Computed values

1. MnGa4 (R-3m): r2SCAN density of electronic states g(E) within roughly 0.4 eV on either side of the Fermi level 0.246 states/eV per atom, maximum local spin moment 1.964 μ_B [measured: MnGa4 (Im-3m): ordered moment = 0.8 μB (for Mn, at 1.5 K, by neutron powder diffraction, on a polycrystal)]
2. MgCdZn4Te6 (P3m1), v_Te^{0} defect (site 1 of 6), 48-atom cell, from the pure elements: r2SCAN+SOC (remark: doubtful: it includes the strain energy of another functional's geometry) E_f 2.53 eV